Calculated properties

Calculations on Ag2Y2Se3S [Cm] (at 6 GPa) with r2SCAN meta-GGA yield a lowest zone-center optical phonon frequency (negative if imaginary) of 33.97 cm⁻¹, a direction-averaged optical dielectric constant of 7.696 and a mean long-wavelength refractive index of 2.774.

Calculations on m-GaTe with rVV10 (remark: without LO-TO splitting) yield a maximum zone-center phonon frequency (no LO-TO splitting) of 261 cm⁻¹. In the lab, it shows a highest zone-centre phonon of 284 cm⁻¹ (Raman scattering).

Calculations on L10 PtFe (+1% uniaxial strain along [100]) with PET-OMat-S (machine-learned potential) (remark: without LO-TO splitting) yield a maximum zone-center phonon frequency (no LO-TO splitting) of 218 cm⁻¹.

Calculations on Ti2Cr2CN [Imma] with r2SCAN meta-GGA yield a mean nearest-neighbour (NN) distance of carbon for a coordination number of 6 of 2.088 angstrom.

Calculations on the vanadium iron aluminum silicide VFe4AlSi2 [R-3m] with HISS yield a conduction-band effective mass of 1.34 mₑ.

Calculations on PH4Br [P4/nmm] (+3% shear strain between [100] and [001]) with MACE-MPA-0+D3(BJ) (machine-learned potential) yield an energy difference ΔE with respect to the unstrained lattice of 0.705 meV per atom and a shear stress τ of 0.565 GPa.

With HSE06 hybrid DFT, we obtain for the tantalum tungsten molybdenum phosphide TaWMoP3 [R3] (remark: without LO-TO splitting) a maximum zone-center phonon frequency (no LO-TO splitting) of 419 cm⁻¹.

Calculations on PdPt7In4 [P-1] with HSE06 hybrid DFT yield a calculated bandgap energy of 0.00 eV.